Tb10B2Br15 (P-1): calculated and measured properties

Volume: calculated: r²SCAN+rVV10 27.98 Å³/atom | expt.: 28.30 Å³/atom (diffraction)